HSE06+D3 gives lucabindiite (KAs4O6Cl) a magnetic moment of 0.00 μB/atom.
DFT-r2SCAN gives the (101) face of LaNiGe (lanthanum nickel germanide) in Pnma (spin-paired calculation) a surface energy of 0.75 J/m2.
DFT-r2SCAN predicts that half-Heusler MgCuSn has a volume of 19.6 Å³/atom. When MgCuSn (F-43m) is measured, the volume is 20.09 Å³/atom (diffraction).
r²SCAN+rVV10 predicts that Ca3 H2 La8 N9(312) in C2/m has a work function of 2.04 eV.
DFT-PBEsol gives Ho2NiAgSb2 (holmium nickel silver antimonide) in P-4m2 (remark: 4f moments left out) a magnetic moment of 0.00 μB/atom.
r²SCAN+rVV10 predicts that ScPdSb (scandium palladium antimonide) in P4/nmm has a formation energy of -1.01 eV/atom.
r²SCAN+rVV10 predicts that potassium nitrite in P21/c has a calculated least direct gap of 2.84 eV.
DFT-HSE06 gives AgCuZnCl4 in I-4 a calculated least direct gap of 3.05 eV.